rev-vdW-DF2 predicts that antifluorite dilithium sulfide (ε$_{biax}$ = +3% in the (110) plane) (remark: without LO-TO splitting) has a highest zone-center phonon of 373 cm-1. As measured, unstrained Li2S (Fm-3m) has a highest zone-centre phonon of 373 cm⁻¹ (powder, Raman spectroscopy).

PBEsol predicts that TiRuPtSi2 [I-4m2] (on the lattice of ZrRuPtSi2) (remark: without LO-TO splitting) has a highest zone-center phonon of 548 cm-1.

PBEsol predicts that ScGaAl$_{2}$N$_{4}$ [P$\bar{4}$2m] (ε$_{biax}$ = +1.2% in the (001) plane) (remark: without LO-TO splitting) has a highest zone-center phonon of 692 cm-1.

PBEsol predicts that hexagonal close-packed rhenium (ε$_{biax}$ = -1.5% in the (10$\bar{1}$0) plane) (remark: without LO-TO splitting) has a highest zone-center phonon of 125 cm-1.

SevenNet-l3i5 (machine-learned potential) predicts that Pt$_{2}$Si (diplatinum silicide) [I4/mmm] (under +3.38% shear between [100] and [001]) (remark: doubtful: this method may have relaxed the cell to another structure than the given one; without LO-TO splitting) has a highest zone-center phonon of 303 cm-1.

PBEsol gives greenockite (cadmium monosulfide) (ε$_{biax}$ = +0.5% in the (0001) plane) (remark: without LO-TO splitting) a highest zone-center phonon of 294 cm-1. In experiments on CdS (F-43m), the highest zone-centre phonon is 246 cm⁻¹ (film, 4.1 nm, 100 K, in situ resonant Raman).

PBEsol predicts that layered lithium cobalt dioxide [R$\bar{3}$m] (at 10 GPa) (remark: without LO-TO splitting) has a highest zone-center phonon of 617 cm-1. As measured, LiCoO2 (rhombohedral layered, R-3m) at ambient pressure has a highest zone-centre phonon of 595 cm⁻¹ (Raman spectroscopy).

PBEsol gives scheelite-type barium tungsten oxide (remark: without LO-TO splitting) a highest zone-center phonon of 917 cm-1. Measurements on it find a highest zone-centre phonon of 924 cm⁻¹ (scheelite, tetragonal, powder, Raman).

PET-OMAD-S (machine-learned potential) predicts that tetragonal silver indium disulfide (remark: without LO-TO splitting) has a highest zone-center phonon of 311 cm-1.

PBEsol predicts that stishovite (silicon(IV) oxide) [P4$_{2}$/mnm] (remark: without LO-TO splitting) has a highest zone-center phonon of 926 cm-1. In the lab, it shows a highest zone-centre phonon of 967 cm⁻¹ (rutile (stishovite), Raman scattering).

SevenNet-0 (machine-learned potential) gives AgBaAs [P-6m2] (remark: without LO-TO splitting) a highest zone-center phonon of 133 cm-1.

PBEsol gives TaWN [P4/nmm] (remark: without LO-TO splitting) a highest zone-center phonon of 604 cm-1.

PET-OMat-S (machine-learned potential) predicts that InGaBN$_{3}$ [Imm2] (remark: without LO-TO splitting) has a highest zone-center phonon of 880 cm-1.

PET-OMat-S (machine-learned potential) gives ordered W$_{0.625}$Mo$_{0.375}$ [R32] (remark: without LO-TO splitting) a highest zone-center phonon of 257 cm-1.

LDA gives NaInO$_{2}$ (sodium indate) [R$\bar{3}$m] (remark: without LO-TO splitting) a highest zone-center phonon of 488 cm-1.

vdW-DF-C09 gives zinc-blende InSb [F-43m] (remark: without LO-TO splitting) a highest zone-center phonon of 179 cm-1. In experiments on it, the highest zone-centre phonon is 179.6 cm⁻¹ (zincblende, 300 K, polarized micro-Raman).